First-principles data

[HSE06 hybrid DFT] CsAlSe2 in C2/c: θD from elastic constants = 134.1 K
[r²SCAN+rVV10] monoclinic Fe₂Pt₂PdMn₂Ni in C2/m: atomic volume = 14 Å^3/atom
[r²SCAN+D3(BJ)] monoclinic Sb₂AsTe₂ in C2/m: Te-site bond distance averaged over the first neighbor shell = 2.925 Å
[HSE06 hybrid DFT] tetragonal TiNb₂Sn in P4₂/mmc: E_f = -0.3 eV atom⁻¹
[DFT (PBEsol)] orthorhombic HfV₂N in Cmc2₁: atomic volume = 13 Å^3/atom
[HSE06 hybrid DFT] orthorhombic AgMnTiTe₄ in Imma (remark: doubtful: it includes the strain energy of another functional's geometry): E_f = -0.5 eV atom⁻¹
[HSE06 hybrid DFT] orthorhombic AlAsO₄ in C222₁, (001) plane strained biaxially by -3%: calculated lowest direct band-gap energy E_dir = 6.244 eV, hole eff. mass (directional harmonic avg.) = 2.642 mₑ
[r2SCAN meta-GGA] rhombohedral V₂O₃, +3% [112̄0] uniaxial strain: lattice parameter c = 13.88 Å, mass per unit volume = 4.926 g cm⁻³, nearest-neighbor distance averaged over all atoms = 1.958 Å, shortest center-to-vertex distance in the O coordination polyhedron = 1.953 Å, largest O–ligand distance in the first coordination shell = 2.086 Å, mean transverse normal strain = -1.231 % [observed: unstrained V2O3 (corundum, R-3c): a = 4.952, c = 14.005 Å (298 K), density = 4.87 g/cm³ (given as specific gravity)]
[revTPSS] Heusler Co₂FeGa: DOS near EF (about ±0.2 eV) = 0.253 states/eV per atom, Fermi-surface average of vF = 6.521 10⁵ m/s, spin polarisation of the electronic states near the Fermi level = 65.66 %, maximum local spin moment = 2.742 Bohr magnetons
[PET-OMat-S (machine-learned potential)] monoclinic HfTi₂MoC₂N₂ in C2, C2 configuration: atomic volume = 11 Å^3/atom
[HSE06+D3(BJ)] cubic NbSe₂ in Pa3̄: calculated band gap = 0.0 eV [observed: NbSe2 (P63/mmc): band gap = 0 eV (a metal, no gap)]
[DFT (PBEsol)] trigonal ordered Hg₀.₃₇₅Cd₀.₆₂₅S₀.₈₇₅Se₀.₁₂₅ in P3m1, lattice parameters set to Hg₃Zn₅S₇Se values: hole eff. mass (directional harmonic avg.) = 0.163 mₑ